- AgPt5Ca6, (010)-oriented slab, film thickness ~7 Å, {110}-oriented with respect to the parent cubic axes, Sr in place of the outermost Ca: MVS calculated E_gap 0.00 eV
- FeYF6 (Fm-3m), (001) surface, 8.2 Å thick: HSE06 calculated E_gap 4.94 eV
- Nb2TiMoC4 (I-4m2), (100) surface, 11.0 Å film: r2SCAN+D3(BJ)-ATM calculated E_gap 0.00 eV
- Ba4AsBr5 (Immm), (100) surface, 9.7 Å film: vdW-DF3-opt1 calculated E_gap 1.00 eV
- WNb2S6 (C2/m), freestanding sheet, layer number N = 1: rVV10 calculated E_gap 0.00 eV
- Al5Fe2Ti (I4/mmm), (100) surface, 5.9 Å thick: PBEsol calculated E_gap 0.00 eV
- Sc2S3 (scandium(III) sulfide) (Fddd), (100) surface, 3.7 Å thick: HSEsol calculated E_gap 2.87 eV; vs measured: bulk Sc2S3 (Fddd): band gap 2.8 eV
- ZrGd2O5 (Cmcm): TASK calculated E_gap 5.43 eV
- In8TeS2Se5 (Pm), freestanding sheet, layer number N = 1: HSE06+D3 calculated E_gap 2.35 eV
- Ru5Nb3Ti2 (C2/m): HSE06 calculated E_gap 0.00 eV
- AlIrRuZr (F-43m), (110) surface, 6.6 Å thick: HSEsol calculated E_gap 0.00 eV
- VIr2Al8 (Immm), (001) surface, 16.6 Å film: HSE06 calculated E_gap 0.00 eV
- AlZr2C (R-3m), (11-20) surface, 4.9 Å thick: r2SCAN+SOC calculated E_gap 0.00 eV
- MgBa2B2S6 (C2/m), (100) surface, 14.9 Å thick: HSE06 calculated E_gap 2.58 eV
- InZn2La (Pmma), (001) surface, 15.3 Å thick: r²SCAN calculated E_gap 0.00 eV
- YSc2S3 (P-3m1): HSE12s calculated E_gap 0.00 eV
- AlY3O (R-3m): HSE06 calculated E_gap 0.00 eV
- Ca2LaYAl4Si4 (C2/m): HISS calculated E_gap 0.00 eV
- Zn4Cu2Mg (I4/mmm), (101) surface, 7.7 Å thick: HSE12s calculated E_gap 0.00 eV
- KBr3 (P-1), (001) surface, 7.0 Å film: HSE06 calculated E_gap 3.27 eV
- Cd5Se3Te2 (I-4m2): r²SCAN calculated E_gap 0.92 eV; vs measured: CdSe0.6Te0.4 (hexagonal, P63mc): band gap 1.55 eV (film, optical absorption)
- AgSbS2 (Pnma), (100) surface, 15.4 Å film: HISS calculated E_gap 1.80 eV; vs measured: bulk AgSbS2 (phase not stated): band gap 1.73 eV
- Hf2TaSe3Te3 (Cm), sheet, 1 layer: r2SCAN+D3(BJ)-ATM+SOC calculated E_gap 0.00 eV
- Mo2VTaS6Se2 (Pm): rev-vdW-DF2 calculated E_gap 0.00 eV